First-principles data

We ran PBEsol on AlLaOSe2 (C2/m) and found that its a-axis lattice constant is 11.45 angstrom, its lattice constant b is 3.875 angstrom, its length of lattice vector c is 8.398 angstrom, its density is 6.060 g/cc, its mean NN distance is 2.322 angstrom and its cell angle beta (conventional cell) is 90.47 deg.

We ran r²SCAN on the point defect In_Al in Al2CS (P-4m2) (substitution level 1/16) and found that its a-axis lattice constant is 3.464 angstrom, its length of lattice vector c is 5.158 angstrom, its doped-site bond distance d_avg, averaged over the 2 nearest neighbours is 2.176 angstrom and its change in average atomic volume is 2.033 %.

We ran r²SCAN on the point defect Pb_Al in Al2Ti (I4/mmm) (substitution level 1/18) and found that its a-axis lattice constant is 2.941 angstrom, its length of lattice vector c is 11.38 angstrom, its doped-site bond distance d_avg, averaged over the 12 nearest neighbours is 2.925 angstrom and its change in average atomic volume is 3.042 %.

When the point defect Ba_Lu in scheelite-type lutetium orthovanadate (substitution level 1/4) is calculated with r²SCAN, the a-axis lattice constant is 5.058 angstrom, the length of lattice vector c is 11.48 angstrom, the doped-site bond distance d_avg, averaged over the 8 nearest neighbours is 2.606 angstrom and the change in average atomic volume is 8.142 %.

When Rh substituting for Hf in rock-salt HfN (Fm-3m) (1 in 16) is calculated with PBEsol, the a-axis lattice constant is 4.503 angstrom, the doped-site bond distance d_avg, averaged over the 6 nearest neighbours is 2.329 angstrom and the change in average atomic volume is 0.115 %.

We ran r²SCAN on NbTi4Ge3 (I4/mcm) and found that its a-axis lattice constant is 10.03 angstrom, its length of lattice vector c is 5.128 angstrom, its density is 6.466 g/cc, its mean NN distance is 2.623 angstrom and its separation of the closest pair of atoms is 2.564 angstrom.

We ran r²SCAN on Sn5Ge3Si6 (P1) and found that its a-axis lattice constant is 4.163 angstrom, its lattice constant b is 7.177 angstrom and its length of lattice vector c is 12.51 angstrom.

We ran PBEsol on the point defect Ga_Al in AlPt2Cr (P4/mmm) (25% Ga doping) and found that its a-axis lattice constant is 3.958 angstrom, its length of lattice vector c is 3.642 angstrom, its doped-site bond distance d_avg, averaged over the 12 nearest neighbours is 2.734 angstrom and its change in average atomic volume is 0.282 %.

When the point defect Te_Ir in IrSr4O6 (R-3c) (substitution level 1/4) is calculated with r²SCAN, the a-axis lattice constant is 9.776 angstrom, the length of lattice vector c is 11.94 angstrom, the doped-site bond distance d_avg, averaged over the 6 nearest neighbours is 1.946 angstrom and the change in average atomic volume is 1.291 %.

When In substituting for Si in MgZnSiO4 (C2/m) (1 in 4) is calculated with r²SCAN, the a-axis lattice constant is 10.29 angstrom, the lattice constant b is 5.969 angstrom, the length of lattice vector c is 5.004 angstrom, the doped-site bond distance d_avg, averaged over the 4 nearest neighbours is 2.068 angstrom and the change in average atomic volume is 3.809 %.

When the point defect Se_Nb in Nb2SrBa3O9 (P-3m1) (substitution level 1/4) is calculated with HSE06, the a-axis lattice constant is 5.940 angstrom, the length of lattice vector c is 7.626 angstrom, the doped-site bond distance d_avg, averaged over the 3 nearest neighbours is 1.736 angstrom and the change in average atomic volume is -0.584 %.

When the point defect As_Te (site 1 of 4) in WSTe (P1) (substitution level 1/8) is calculated with r2SCAN+rVV10, the a-axis lattice constant is 3.329 angstrom, the lattice constant b is 5.775 angstrom, the length of lattice vector c is 13.78 angstrom, the doped-site bond distance d_avg, averaged over the 3 nearest neighbours is 2.568 angstrom and the change in average atomic volume is -2.527 %.

When the point defect Be_Ni in rhombohedral nickel carbide (substitution level 1/24) is calculated with r²SCAN, the a-axis lattice constant is 4.550 angstrom, the length of lattice vector c is 12.78 angstrom, the doped-site bond distance d_avg, averaged over the 2 nearest neighbours is 1.887 angstrom and the change in average atomic volume is -0.461 %.

When Pt2CuAl (P4/mmm) is calculated with r²SCAN, the a-axis lattice constant is 3.967 angstrom and the length of lattice vector c is 3.495 angstrom.

We ran HSE06 on ordered Cu2ZnSnTe0.25S2.75Se (P1) and found that its a-axis lattice constant is 7.880 angstrom, its lattice constant b is 10.39 angstrom and its length of lattice vector c is 10.40 angstrom.

Measurements on NbS3 (P-1) find a = 4.963, b = 6.73, c = 9.144 Å (single crystal, single-crystal X-ray diffraction, on the paper's own axes) and a density of 4.143 g/cm³ (distorted ZrSe3 type). When triclinic niobium trisulfide is calculated with rev-vdW-DF2, the a-axis lattice constant is 4.972 angstrom, the lattice constant b is 6.747 angstrom, the length of lattice vector c is 9.142 angstrom, the density is 4.126 g/cc, the mean NN distance is 2.262 angstrom and the mean Nb–neighbor distance (8 nearest neighbors) is 2.566 angstrom.